Simulation summary

According to HSE03, Fe9Al2Ga [P-3m1] has a magnetic moment per atom of 2.1 μB per atom. According to HSE06, Cr3S4-type Co$_{3}$Se$_{4}$ has a magnetic moment per atom of 0.4 μB per atom. At the r²SCAN level, Fe$_{2}$CoNi$_{4}$ [I4/mmm, No. 139] shows a magnetic moment per atom of 1.4 μB per atom. According to optPBE-vdW, GdMn$_{2}$Si$_{2}$ [I4/mmm, No. 139] has a magnetic moment per atom of 2.1 μB per atom. In the lab, GdMn2Si2 (I4/mmm) shows a saturation moment per atom of 0.874 μB (ThCr2Si2 type, powder, 4.2 K, at 20 kOe, Faraday method). According to LDA, the CrTaC$_{2}$(110) surface [P4/mmm, No. 123] (10.8 Å thin film) has a magnetic moment per atom of 0.2 μB per atom. At the r²SCAN level, CoCr2Se4 [C2/m] shows a magnetic moment per atom of 1.0 μB per atom. At the TASK level, ClH₂NdO₂ [P2₁/m] shows a magnetic moment per atom of 0.5 μB per atom. According to WC, the Co$_{2}$N(11$\bar{2}$0) surface [P$\bar{3}$1m, No. 162] (6.9 Å thin film) (remark: doubtful) has a magnetic moment per atom of 0.1 μB per atom. At the r2SCAN+rVV10 level, the Ni$_{2}$Cu(001) surface [C2/c, No. 15] (10.1 Å thin film) shows a magnetic moment per atom of 0.4 μB per atom. According to LAK, TaCo$_{2}$Al [Fm$\bar{3}$m, No. 225] has a magnetic moment per atom of 0.5 μB per atom. Experimentally, it has a saturation moment per atom of 0.375 μB. According to HSE06, Co2Ge [Pnma] has a magnetic moment per atom of 0.9 μB per atom. According to r2SCAN+rVV10, the NiMoO$_{4}$(110) surface [Cmcm, No. 63] (4.7 Å thin film) has a magnetic moment per atom of 0.3 μB per atom. According to GGA-PBEsol, the (110) surface of RhCo2Al3 [P4/mmm] (8.2 Å film) has a magnetic moment per atom of 0.0 μB per atom. According to BEEF-vdW, the EuCuOSe(100) surface [P4/nmm, No. 129] (5.9 Å thin film) has a magnetic moment per atom of 1.6 μB per atom. According to HSE06, cubic BaFeO$_{3}$ has a magnetic moment per atom of 0.8 μB per atom. As measured, BaFeO3 (Pm-3m) has a saturation moment per atom of 0.7 μB (cubic perovskite, powder, in a saturating field, magnetisation). At the GGA-PBEsol level, the AmOCl(100) surface [P4/nmm, No. 129] (3.9 Å thin film) shows a magnetic moment per atom of 2.0 μB per atom. At the r²SCAN level, the CoIn$_{2}$(100) surface [Fddd, No. 70] (3.9 Å thin film) shows a magnetic moment per atom of 0.5 μB per atom. At the OFR2 level, Fe$_{2}$Co$_{4}$InGa [P4/mmm, No. 123] shows a magnetic moment per atom of 1.3 μB per atom. At the GGA-PBEsol level, the Ca$_{2}$RhF$_{8}$(100) surface [C2/m, No. 12] (9.0 Å thin film) shows a magnetic moment per atom of 0.1 μB per atom. According to SCAN+rVV10, Cs$_{2}$Fe$_{2}$IBr$_{5}$ [Cm, No. 8] has a magnetic moment per atom of 0.8 μB per atom. At the LDA+U level, Ni$_{2}$PtF$_{8}$ [C2/m, No. 12] (remark: not the ground state) shows a magnetic moment per atom of 0.4 μB per atom. At the r2SCAN+rVV10 level, MnAl [Pm$\bar{3}$m, No. 221] shows a magnetic moment per atom of 1.6 μB per atom. At the GGA-PBEsol level, the Co$_{8}$Sn(100) surface [I4/mmm, No. 139] (11.3 Å thin film) shows a magnetic moment per atom of 1.3 μB per atom. At the r2SCAN+D3(BJ)-ATM level, La$_{2}$RuAlO$_{6}$ [R$\bar{3}$, No. 148] shows a magnetic moment per atom of 0.1 μB per atom.